Simulation summary

Task: estimate the HISS result for TiAu3 (Pm-3m) (remark: without LO-TO splitting).
Answer: highest zone-center phonon 187 cm⁻¹

Task: estimate the rigid-ion Morse (force field) result for O3-lithium chromium oxide (ε_[0001] = -0.8%, uniaxial) (remark: not the ground state; without LO-TO splitting).
Answer: highest zone-center phonon 783 cm⁻¹
Measurements on unstrained LiCrO2 (R-3m) find a highest zone-centre phonon of 589 cm⁻¹ (powder, Raman scattering at ambient conditions).

Q: What does PBEsol give for Mg2LaTaO6 (R3) (remark: without LO-TO splitting)?
A: The highest zone-center phonon is 718 cm⁻¹.

Q: What does PBEsol give for Sc2MnAgC (P4/mmm, No. 123) (remark: not the ground state; doubtful; without LO-TO splitting)?
A: The highest zone-center phonon is 759 cm⁻¹.

Q: What does EAM (force field) give for Pd6AuCu (P4/mmm) (remark: without LO-TO splitting)?
A: The highest zone-center phonon is 209 cm⁻¹.

Task: estimate the r2SCAN result for NaH6PO6 (P212121, No. 19) (P = 7.5 GPa) (remark: without LO-TO splitting).
Answer: highest zone-center phonon 3718 cm⁻¹

Q: What does PBEsol give for ordered Hg0.25Zn0.75S0.75Se0.25 (P3m1, No. 156) (remark: without LO-TO splitting)?
A: The highest zone-center phonon is 330 cm⁻¹.

Q: What does PBEsol give for K2AuCuTe2 (C2/m, No. 12) (remark: without LO-TO splitting)?
A: The highest zone-center phonon is 276 cm⁻¹.

Task: estimate the PET-MAD-S 1.6 (machine-learned potential) result for Zn3N2 (zinc nitride) (Fmmm, No. 69) (remark: without LO-TO splitting).
Answer: highest zone-center phonon 718 cm⁻¹

Task: estimate the PET-MAD-S 1.6 (machine-learned potential) result for Pb5Sn2Te7 (Immm, No. 71) (remark: without LO-TO splitting).
Answer: highest zone-center phonon 125 cm⁻¹

Task: estimate the PET-OMat-S (machine-learned potential) result for TaWIrCo5 (Amm2, No. 38) (remark: without LO-TO splitting).
Answer: highest zone-center phonon 280 cm⁻¹

Task: estimate the PBEsol result for SnNi5 (P-62m, No. 189) (remark: without LO-TO splitting).
Answer: highest zone-center phonon 282 cm⁻¹

Q: What does SevenNet-0 (machine-learned potential) give for VAg3 (P63/mmc, No. 194) (remark: without LO-TO splitting)?
A: The highest zone-center phonon is 218 cm⁻¹.

Task: estimate the PBEsol result for Nb2Mn3Pd (P63/mmc, No. 194) (remark: without LO-TO splitting).
Answer: highest zone-center phonon 313 cm⁻¹

Q: What does MACE-MPA-0+D3(BJ) (machine-learned potential) give for MgZrS2 (P63/mmc, No. 194) (remark: without LO-TO splitting)?
A: The highest zone-center phonon is 327 cm⁻¹.

Task: estimate the MACE-MPA-0 (machine-learned potential) result for TiCo2Sn (P4/mmm, No. 123) (under biaxial strain of -0.5% in the (001) plane) (remark: without LO-TO splitting).
Answer: highest zone-center phonon 253 cm⁻¹

Task: estimate the PET-OMat-S (machine-learned potential) result for VRu3 (Pm-3m, No. 221) (remark: without LO-TO splitting).
Answer: highest zone-center phonon 177 cm⁻¹

Q: What does MACE-MPA-0 (machine-learned potential) give for Pd2Ni3In2 (C2/m, No. 12) (remark: without LO-TO splitting)?
A: The highest zone-center phonon is 188 cm⁻¹.

Q: What does SevenNet-0 (machine-learned potential) give for Pb2Ca2Sb2Se (I4/mmm) (remark: doubtful: it relaxed to a cell whose proportions differ from the given one's by over 8%; without LO-TO splitting)?
A: The highest zone-center phonon is 300 cm⁻¹.

Task: estimate the PBEsol result for Ta4Si3P (R-3m, No. 166) (remark: without LO-TO splitting).
Answer: highest zone-center phonon 413 cm⁻¹

Q: What does PBEsol give for TiRuCoAl (Pmmm, No. 47) (remark: without LO-TO splitting)?
A: The highest zone-center phonon is 400 cm⁻¹.

Q: What does HSE06 give for Sc6C (P-31m, No. 162) (remark: without LO-TO splitting)?
A: The highest zone-center phonon is 437 cm⁻¹.

Q: What does r2SCAN give for Hf3Nb2C3N2 (I4/mmm, No. 139) (remark: without LO-TO splitting)?
A: The highest zone-center phonon is 640 cm⁻¹.

Task: estimate the r2SCAN result for K2GeI4 (I4/mmm) (remark: without LO-TO splitting).
Answer: highest zone-center phonon 107 cm⁻¹

Q: What does rigid-ion Morse (force field) give for LiNbO3-type magnesium metatitanate (remark: without LO-TO splitting)?
A: The highest zone-center phonon is 822 cm⁻¹.
In experiments on MgTiO3 (R-3), the highest zone-centre phonon is 714 cm⁻¹ (powder, 293 K, Raman spectroscopy).

Task: estimate the PET-OMat-S (machine-learned potential) result for USi2 (I41/amd) (remark: without LO-TO splitting).
Answer: highest zone-center phonon 485 cm⁻¹

Task: estimate the PBEsol result for double perovskite LiLa2TaO6 (remark: without LO-TO splitting).
Answer: highest zone-center phonon 725 cm⁻¹

Task: estimate the PET-OMat-S (machine-learned potential) result for HfTa3V4 (P4/mmm, No. 123) (remark: without LO-TO splitting).
Answer: highest zone-center phonon 238 cm⁻¹

Task: estimate the PBEsol result for BaReF6 (R-3m, No. 166) (remark: without LO-TO splitting).
Answer: highest zone-center phonon 620 cm⁻¹

Q: What does PBEsol give for CsRb3Gd4Te8 (R-3m) (remark: without LO-TO splitting)?
A: The highest zone-center phonon is 142 cm⁻¹.

Q: What does r²SCAN+D3(BJ) give for C4H12F4O2Se2Sn2 (P-1, No. 2) (P = 1.5 GPa) (remark: without LO-TO splitting)?
A: The highest zone-center phonon is 3193 cm⁻¹.

Task: estimate the AM05 result for Ge2SnSSe2 (P-3m1, No. 164) (remark: without LO-TO splitting).
Answer: highest zone-center phonon 218 cm⁻¹